At the hybrid DFT (HSE06) level, PdCoCa2O5 [No. 36] shows a computed minimum vertical gap between the valence and conduction bands of 1.41 eV.
At the hybrid DFT (HSE06) level, Cu3PSe2S2 [No. 31] shows a computed minimum vertical gap between the valence and conduction bands of 1.58 eV and a computed E_gap with SO coupling of 1.57 eV.
At the hybrid DFT (HSE06) level, CrGa3Mg2S8 [No. 166] shows a computed minimum vertical gap between the valence and conduction bands of 2.34 eV.
At the hybrid DFT (HSE06) level, ScWN3 [R3c] shows a computed minimum vertical gap between the valence and conduction bands of 2.52 eV, a computed E_gap with SO coupling of 2.34 eV and a computed lowest direct energy gap with spin–orbit effects of 2.38 eV.
At the hybrid DFT (HSE06) level, RbZn2BO3Br2 [No. 155] shows a computed minimum vertical gap between the valence and conduction bands of 5.37 eV and a computed E_gap with SO coupling of 5.37 eV. When it is measured, the optical gap is 5.79 eV (UV absorption edge).
At the hybrid DFT (HSE06) level, BiInSnO6 [P42nm] shows a computed minimum vertical gap between the valence and conduction bands of 1.32 eV, a computed E_gap with SO coupling of 1.36 eV and a computed lowest direct energy gap with spin–orbit effects of 1.36 eV.
According to hybrid DFT (HSE06), V2SrTeO8 [No. 12] has a computed minimum vertical gap between the valence and conduction bands of 2.94 eV, a computed E_gap with SO coupling of 2.54 eV and a computed lowest direct energy gap with spin–orbit effects of 2.89 eV.
At the hybrid DFT (HSE06) level, Na2HfP2O8 [No. 147] shows a computed minimum vertical gap between the valence and conduction bands of 6.92 eV, a computed E_gap with SO coupling of 6.90 eV and a computed lowest direct energy gap with spin–orbit effects of 6.90 eV.